crystal	symmetry	system	theory	remark	result	measured
monoclinic TiGeSi	C2/c, No. 15	-	PBEsol	-	DOS near EF (about ±0.2 eV) 0.366 states/eV per atom	-
rhombohedral Ga2CS(11-20) surface	R3m, No. 160	t_film = 5.3 Å	PBE	-	E_surf 1.07 J m⁻²	-
Sc2InGa3N6	Pm	Al substituting for Ga (site 3 of 3), 1 in 6	PET-MAD-S 1.6+D3(BJ) (machine-learned potential)	-	substitution energy E_sub -2.22 eV	-
orthorhombic Mg3PSb	Cmme, No. 67	-	PBE	-	DOS near EF (about ±0.4 eV) 0.234 states/eV per atom	-
wurtzite GaSb(10-10) surface	-	t_film = 14.9 Å	HSEsol	-	electron affinity χ 3.92 eV	GaSb (zinc blende, F-43m): electron affinity 4.06 eV
rhombohedral ordered GaTe0.5Se0.5	R3m, No. 160	2D sheet, 1L	LDA	doubtful	electron affinity χ 4.00 eV	-
MgCdIn4O8	F-43m	-	r2SCAN	-	theoretical largest gap near EF 2.016 eV; theoretical electronic gap between occupied and empty levels 2.016 eV	-
rhombohedral AlGaPSb	R3m, No. 160	neutral Al(P), 28-atom simulation cell	PBE	-	DOS near EF (about ±0.4 eV) 0.213 states/eV per atom	-
tetragonal SnO	-	-	LDA	-	theoretical bandgap energy 0.17 eV	band gap 0.7 eV (indirect, optical absorption)
orthorhombic Ge2N2O(010) surface	Cmc21, No. 36	t_film = 5.8 Å	PBE	-	electron affinity χ 4.85 eV	-
BiSb3Se3STe2	-	sheet	HSEsol	-	theoretical bandgap energy 1.22 eV	-
trigonal AlBN2(11-20) surface	P3m1, No. 156	t_film = 5.7 Å	PBEsol	-	mean nearest-neighbour distance 1.547 Å; separation of the film's two opposite outermost atomic planes 4.651 Å; minimum nearest-neighbour distance 1.447 Å	-
RhMg	-	thin (110)-oriented layer, thickness ≈ 11 Å, Ir substituted for the outermost Rh	WC	-	DOS near EF (about ±0.2 eV) 0.943 states/eV per atom	-
trigonal Ga2AlIn9Te3Se9	P31m, No. 157	-	LDA	doubtful: it includes the strain energy of another functional's geometry	ΔHf -0.44 eV per atom	-
tetragonal Ta2HfC3	I4/mmm, No. 139	O(C) (next to 4 Hf and 2 Ta), substitution level 1/15	PBE	doubtful: it includes the strain energy of another functional's geometry	substitution energy E_sub -3.21 eV	-
hexagonal CaHCl(11-20) surface	P63/mmc, No. 194	t_film = 7.7 Å	PBE+D3(BJ)	-	electron affinity χ 1.71 eV	-
tetragonal In3As2Sb	I-4m2, No. 119	Ge(Sb), substitution level 1/5	PBE	doubtful	substitution energy E_sub 0.79 eV	-
trigonal ZnSiN2(11-20) surface	P3m1, No. 156	t_film = 9.1 Å	LDA	-	electron affinity χ 4.02 eV	-
MoS2	-	P substituting for S in a sheet, 1 in 24	r2SCAN	-	theoretical largest gap near EF 1.474 eV; theoretical electronic gap between occupied and empty levels 0.000 eV	-
rhombohedral GaScMgO4	R3m, No. 160	-	MACE-MPA-0 (machine-learned potential)	-	lowest zone-centre optic mode frequency (negative when imaginary) 113.5 1/cm	-
K2S	Fm-3m	As substituting for S, 1 in 8	PET-OMat-S (machine-learned potential)	-	substitution energy E_sub 2.80 eV	-
monoclinic GaAlO3(100) surface	C2/m, No. 12	t_film = 5.9 Å	HSE06@PBE	-	theoretical lowest direct bandgap 5.033 eV	GaAlO3 (alloy, R-3c): band gap 6.45 eV (film, XPS energy-loss onset)
FeSi-type RuSi	P213	(001) surface, 7.0 Å film	PBE	-	work function Φ 4.61 eV	-
lonsdaleite (C)	P63/mmc	As substituting for C, 1 in 72	r2SCAN	-	unit-cell edge length a 2.525 Å; length of lattice vector c 4.206 Å; mean distance between the dopant and its 4 nearest neighbours 1.773 Å; relative change in mean atomic volume 2.602 %	-